trigonal Zn3CdS3Se (space group P3m1, #156) was studied in r²SCAN, where its orientationally averaged effective hole mass (harmonic average) equals 0.401 m₀. Within r²SCAN, monoclinic Pb5SrTe6 (space group C2/m, #12) (+4.5% (010) biaxial strain, out-of-plane dimension fixed) is found to have an average nearest-neighbor distance of 3.297 angstrom, a shortest Sr–neighbor distance in the first coordination shell of 3.406 angstrom and a longest Sr bond length in the first coordination shell of 3.467 angstrom. Within r2SCAN+D3(BJ)-ATM, tetragonal Al3In2PAs4 (space group I-4m2, #119) is found to have an orientationally averaged electronic relative permittivity εr,∞ of 9.259 and a static refractive index n(0) averaged over directions of 3.043. Within GGA-PBEsol, tetragonal Ta2SbAsO10 (space group P-4, #81) (remark: doubtful: two programs disagree under PBEsol) is found to have an orientationally averaged effective hole mass (harmonic average) of 2.937 m₀. tetragonal Ni2MoTi3 (space group P4/mmm, #123) was studied in LDA, where its electronic density of states near the Fermi level (within about 0.4 eV) equals 1.102 states/eV per atom. rhombohedral HgPb3Se3Te (space group R3m, #160) was studied in optB88-vdW, where its computed E_gap equals 0.48 eV. Within r²SCAN, orthorhombic Cl3F (space group Cmc2_1, #36) (under an applied pressure of 2 GPa) is found to have a computed E_gap of 2.78 eV. Within GGA-PBEsol, hexagonal Mn3Ge (under biaxial strain of +2.4% in the (11-20) plane) is found to have an electronic density of states near the Fermi level (within about 0.2 eV) of 1.206 states/eV per atom, a near-EF spin polarization of 37.50 %, a largest atomic spin magnetic moment of 1.568 μB, a strain energy of 13.54 meV per atom and an average in-plane stress (tensile positive) of 8.207 GPa. Experimentally, unstrained Mn3Ge (hexagonal, breathing kagome, P63/mmc) has an ordered moment of 2.2 μB (for Mn, 10 K, polarized neutron diffraction). Within r²SCAN, orthorhombic Ti4Cu2SbP5 (space group Fmm2, #42) (remark: doubtful) is found to have a formation energy referenced to the P-4m2 phases of CuTi2Sb3 and CuTi2P3 of 74.04 meV per atom. Within HSE, Ca4SeSF4 (space group Cmmm) is found to have a maximum zone-centre phonon frequency ω_max of the modelled cell of 404.3 cm^-1 and a formation energy referenced to the I4/mmm phases of Ca2SeF2 and Ca2SF2 of 3.257 meV per atom. Within GGA-PBEsol, orthorhombic ZnNi4La (space group Cmmm, #65) (remark: without LO-TO splitting) is found to have a highest-frequency Γ mode without LO–TO splitting of 290 cm^-1. monoclinic Mg2Ge2PBi2As (space group C2, #5) was studied in LMBJ, where its electron band mass equals 0.06 m₀. Within HISS, tetragonal Mn4Mg4Si3Ge (space group I4mm, #107) (remark: not the ground state; doubtful) is found to have a volume of 18.5 A^3/atom. Within GGA-PBEsol, orthorhombic Al2Na2Po3Te (space group Fmm2, #42) (remark: doubtful) is found to have an orientationally averaged effective hole mass (harmonic average) of 0.386 m₀. Within PET-MAD-S 1.6 (machine-learned potential), rhombohedral Zn3Cu2 (space group R-3m, #166) is found to have a formation energy per atom of -0.11 eV atom⁻¹. When Zn3Cu2 (phase not stated) is measured, the formation enthalpy is -16 kcal/mol (298 K). Within LDA, rock-salt CaSe is found to have a volume of 24.4 A^3/atom. KCuS (space group Cmcm) was studied in r²SCAN, where its ε(0) equals 5.6. Within HSE, orthorhombic PtF4 (space group Fdd2, #43) is found to have a computed Eg (direct) of 3.407 eV. Within r²SCAN, trigonal MgRaSbH (space group P3m1, #156) is found to have a lowest q = 0 optical phonon frequency ν_opt (minus sign if imaginary) of 79.05 cm^-1. Within LC-ωPBE, orthorhombic ordered Mg0.25Cd0.75Te (space group Amm2, #38) is found to have a computed E_gap of 6.56 eV. SrMg2InGa (space group Fmm2) was studied in r²SCAN, where its volume equals 26.0 A^3/atom. Within r²SCAN, monoclinic NbTaMg4N6 (space group C2, #5) is found to have a formation energy per atom of -1.28 eV atom⁻¹. GeSi6C (space group R3m) was studied in BEEF-vdW, where its volume equals 18.5 A^3/atom. Within HSE, Hf4AuSiC2 (space group P-6m2) is found to have a computed E_gap of 0.00 eV. Within BEEF-vdW, trigonal V2ZrBaO8 (space group P-3m1, #164) (remark: doubtful) is found to have an orientationally averaged effective hole mass (harmonic average) of 2.263 m₀. trigonal Cd5MgS3Se3 (space group P3m1, #156) was studied in GGA-PBEsol, where its incompressibility equals 55 GPa. tetragonal AlTiHf2 (space group P4/mmm, #123) was studied in GGA-PBEsol, where its electrical resistivity at 300 K equals 38.7 μΩ-cm. trigonal Sn3S5Te (space group P3m1, #156) (keeping the Zr3S5Te lattice) was studied in rVV10 (remark: without LO-TO splitting), where its highest-frequency Γ mode without LO–TO splitting equals 325 cm^-1. triclinic In2Ag3Cu (space group P1, #1) was studied in r²SCAN, where its computed E_gap equals 0.00 eV. Within rVV10, rhombohedral ZrTe2 (space group R-3m, #166) (under biaxial strain of +0.5% in the (0001) plane) is found to have a volume of 32.6 A^3/atom. hexagonal Cu4Ti3Si2 (space group P-62m, #189) was studied in GGA-PBEsol, where its formation energy per atom equals -0.47 eV atom⁻¹. rhombohedral Hg4BeS4Te (space group R3m, #160) was studied in PET-OMAD-S (machine-learned potential), where its volume equals 24.5 A^3/atom.